Calculations on AgInSn in Ima2 with DFT-PBEsol (remark: doubtful: the k-mesh, or the interpolation on it, may be too coarse) yield a highest Gamma-point phonon wavenumber of the calculated cell of 169.3 cm⁻¹.
With DFT-HSE06, we obtain for Li3CaRu2Ga6 in R3m an electronic DOS in a window of about ±0.4 eV centered on the Fermi energy of 0.322 states/eV per atom and an E_mix (ref. Ca2RuGa3 and Li2RuGa3, both R-3m) of 5.485 meV atom⁻¹.
With DFT-r2SCAN, we obtain for RhNi3 in I4/mmm a theoretical density of 10.06 g/cm3, a ⟨dNN⟩ of 2.533 Å, a length of lattice vector a of 3.583 Å, a c-axis length of 7.174 Å and an avg. NN distance at the Rh site (12 neighbors) of 2.534 Å.
Calculations on SrAgPd2Ga in I-4m2 with DFT-HSE06 yield a theoretical E_gap of 0.0 eV.
Calculations on LaCoH6 in R-3m (-1% biaxial strain parallel to (0001)) with DFT (LDA) yield a static k value of 27.
Calculations on RhPdAg4 in Pmmm with PBEsol+SOC yield an electronic DOS in a window of about ±0.2 eV centered on the Fermi energy of 0.578 states/eV per atom, a maximum site-projected spin moment of 0.527 μB and a highest atom-resolved orbital moment mL in absolute value of 0.094 μB.
Calculations on ZrPtGa in P63/mmc (+0.75% axial strain in the [11-20] direction) with DFT-r2SCAN yield a c-axis length of 5.984 Å, a theoretical density of 11.45 g/cm3, a ⟨dNN⟩ of 2.701 Å, a shortest Pt–neighbor distance in the first coordination shell of 2.568 Å, a first-shell Pt bond distance (max.) of 2.582 Å and an average Poisson strain of -0.262 %.
Calculations on TiRhNiCu in Pmmm with MACE-MPA-0 (machine-learned potential) yield a bulk modulus B of 191 GPa.
Calculations on CdSnN2 in I-42d (on the lattice of CdGeN2) with DFT-r2SCAN yield a theoretical direct band gap of 0.218 eV.
Calculations on Ru4AlGa3 in Im-3m with DFT-r2SCAN yield an atomic volume of 13 Å^3/atom.
With DFT-r2SCAN, we obtain for Ti2Nb2Ru in R-3m a length of lattice vector a of 4.607 Å, a c-axis length of 13.41 Å, a theoretical density of 7.736 g/cm3 and a ⟨dNN⟩ of 2.586 Å.
In experiments on unstrained FePd (P4/mmm), the ordered moment is 3.01 μB (powder, for Fe, neutron diffraction at room temperature). With DFT-HSE06, we obtain for FePd (iron palladium) in I41/amd (-0.5% biaxial strain parallel to (001)) an electronic DOS in a window of about ±0.2 eV centered on the Fermi energy of 0.691 states/eV per atom, a spin polarization near EF of -67.05 %, a maximum site-projected spin moment of 3.524 μB, an E(ε) − E(0) of 0.552 meV atom⁻¹ and an average in-plane stress (σxx + σyy)/2 (tensile > 0) of -0.723 GPa.
With DFT-r2SCAN, we obtain for BaPd2Sn2 in C2/m (+2.4% axial strain in the [100] direction) a first-shell Pd bond distance (max.) of 2.995 Å and an average Poisson strain of -0.662 %.
Calculations on SnZnSe2 in P63mc with rev-vdW-DF2 yield a min. optical phonon freq. at Γ (imag. as negative) of -68.86 cm⁻¹.
With DFT-PBEsol, we obtain for NiCuIn in F-43m (in the unit cell of NiAuIn) a total magnetic moment per atom of 0.0 μB per atom.
Calculations on Hf5Ru3 in P4/mmm with DFT-HSE06 (remark: without LO-TO splitting) yield a highest optical phonon frequency at Γ of 215 cm⁻¹.